CaLu2S4 [Pnma] by r²SCAN -> formation energy -2.38 eV per atom
AgCa₂Sr [Cmcm], compare: elements by RPBE -> volume in RPBE 38.95 Å³ per atom, formation energy in RPBE -0.187 eV per atom, largest moment on an atom in RPBE 0.00 μB
CsLaP2S6 [P21/c] by an estimate of Ce³⁺'s light (PBEsol ΔSCF and a learned potential's force constants) -> estimated Stokes shift of Ce³⁺ 0.36 eV, estimated width of each of Ce³⁺'s two emission bands at 300 K 233 meV
BC₇Mo₈ [Fm3̄m], NSP calculation by r²SCAN -> formation energy 0.11 eV per atom
In₃O₂Y₆ [I4/mmm] by RPA on RPBE's orbitals, for r2SCAN+rVV10's lowest face -> surface energy by the RPA 0.86 J/m²
B₂GeTa₄W(001) surface [I4/mcm] by r²SCAN -> surface energy 2.68 J/m²
Fe₃Pd [Fm3̄m], Fᵢ by r²SCAN (remark: with a doubt in its output) -> binding energy of one added F atom 0.04 eV
α-MnMoO4 [C2/m] by r²SCAN -> volume 14.1 Å³ per atom [observed: volume = 14.23 Å³/atom (diffraction)]
Sc5Ge4 [Cmce], (001) surface by r²SCAN -> surface energy 1.31 J/m²
BeSiSb2 [I-42d] by HSE -> calculated band gap 0.92 eV
AlAuHf [P6̄m2] by r²SCAN -> shear modulus 74 GPa, Young's modulus 191 GPa
Al₂BaTe₄ [P4/nbm] by derived from a search for surface states (r2SCAN+rVV10) -> share of the crystal's semilocal gap that the face keeps 100 %
Ag4CdGe2S7 [Cc] by r2SCANh -> net magnetic moment 0.00 μB per atom
CuNaS₂ [P2₁/c] by r2SCAN+rVV10 -> formation energy -0.57 eV per atom
LaO₆ScTe [P3̄1c] by a search for surface states (r2SCAN) -> calculated reach of empty surface states into the gap 0.79 eV, calculated reach of filled surface states into the gap 0.49 eV, calculated part of the gap that surface states fill 1.28 eV
Ag₃Sb [Pmmn] by r²SCAN -> volume 19.5 Å³ per atom [observed: volume = 19.03 Å³/atom (diffraction)]